compound & space group & case & method & remark & result & measured \\
\hline
tetragonal BaLaSb & I4/mmm & - & r2SCAN & - & lattice parameter along the a axis 5.001 Å; unit-cell parameter c 18.55 Å; density 5.698 g/cc; mean NN distance 3.495 Å; average distance between Sb and its 9 nearest neighbours 3.555 Å & - \\
cubic Hf$_{3}$Zn$_{3}$N & Fd$\bar{3}$m & cobalt incorporated on the zinc sublattice (12-fold site), 1 out of 12 & r2SCAN & - & lattice parameter along the a axis 11.91 Å; average distance from the dopant site to its 12 nearest neighbors 2.788 Å; per-atom volume change ΔV/V$_{0}$ -0.781 % & - \\
Ta$_{3}$W$_{2}$Mo & - & (100) slab, approximately 8 Å thick, indexed in the unit cell of the ordered structure & PBEsol & - & lattice parameter along the a axis 4.527 Å; unit-cell edge length b 7.800 Å; mean NN distance 2.621 Å; thickness between the outermost atoms 7.065 Å & - \\
cubic Nd$_{2}$Pt$_{2}$O$_{7}$ & Fd$\bar{3}$m & - & PBEsol & - & lattice parameter along the a axis 10.31 Å & a = 10.404 Å (diffraction) \\
PtPdSn4 & P4/mmm & Au substituting for Pt, 1 in 4 & r2SCAN & - & lattice parameter along the a axis 4.606 Å; unit-cell parameter c 6.515 Å; average distance from the dopant site to its 8 nearest neighbors 2.873 Å; per-atom volume change ΔV/V$_{0}$ 1.400 % & - \\
tetragonal Ag$_{2}$HgI$_{4}$ & - & - & r2SCAN & - & lattice parameter along the a axis 6.430 Å; unit-cell parameter c 12.92 Å & a = 6.33, c = 12.624 Å (β) \\
Hf5S7Se3 & Cm & - & r²SCAN+D3(BJ) & - & lattice parameter along the a axis 22.41 Å; unit-cell edge length b 3.667 Å; unit-cell parameter c 8.779 Å; density 6.435 g/cc; mean NN distance 2.562 Å; β angle of the conventional unit cell 104.4 ° & - \\
hexagonal YCu$_{3}$Ga$_{2}$ & P6$_{3}$/mmc & - & r2SCAN & - & lattice parameter along the a axis 4.096 Å; unit-cell parameter c 13.24 Å & - \\
tetragonal Cd$_{4}$AsSe$_{2}$I & I$\bar{4}$ & - & HSE06 & - & lattice parameter along the a axis 6.302 Å; unit-cell parameter c 12.63 Å; density 5.360 g/cc; mean NN distance 2.661 Å; average distance between Cd and its 3 nearest neighbours 2.642 Å & - \\
trigonal Mo$_{2}$V$_{2}$S$_{3}$Te$_{5}$ & P3m1 & - & rVV10 & - & lattice parameter along the a axis 3.463 Å; unit-cell parameter c 26.68 Å & - \\
hexagonal CaNi$_{2}$Zn$_{3}$ & P6/mmm & - & r2SCAN & - & lattice parameter along the a axis 8.943 Å; unit-cell parameter c 4.001 Å & a = 8.981, c = 4.066 Å (single crystal, 298 K, single-crystal X-ray diffraction) \\
orthorhombic ordered Mg$_{0.6}$Zn$_{0.4}$ & Immm & - & r2SCAN & - & lattice parameter along the a axis 4.455 Å; unit-cell edge length b 5.494 Å; unit-cell parameter c 7.795 Å; density 3.545 g/cc; mean NN distance 2.655 Å; shortest interatomic distance 2.466 Å & - \\
triclinic NiAu$_{5}$In$_{4}$ & P$\bar{1}$ & gallium incorporated on the indium sublattice (next to 4 Au and 2 Ni), 1 out of 12 & r2SCAN & doubtful: the k-mesh, or the interpolation on it, may be too coarse & lattice parameter along the a axis 3.889 Å; unit-cell parameter c 9.802 Å & - \\
orthorhombic Au$_{6}$Ag$_{5}$Ge & Immm & - & r2SCAN & - & lattice parameter along the a axis 4.138 Å; unit-cell edge length b 8.168 Å; unit-cell parameter c 12.38 Å & - \\
hexagonal Zr$_{3}$TiWSi$_{3}$ & P$\bar{6}$c2 & hafnium incorporated on the zirconium sublattice, 1 out of 12 & r2SCAN & - & lattice parameter along the a axis 7.753 Å; unit-cell parameter c 5.279 Å; average distance from the dopant site to its 15 nearest neighbors 3.105 Å; per-atom volume change ΔV/V$_{0}$ -0.243 % & - \\
tetragonal Pd$_{5}$GaP & P4/mmm & zinc incorporated on the gallium sublattice, 1 out of 4 & r2SCAN & - & lattice parameter along the a axis 3.894 Å; unit-cell parameter c 6.803 Å; average distance from the dopant site to its 12 nearest neighbors 2.776 Å; per-atom volume change ΔV/V$_{0}$ -0.100 % & - \\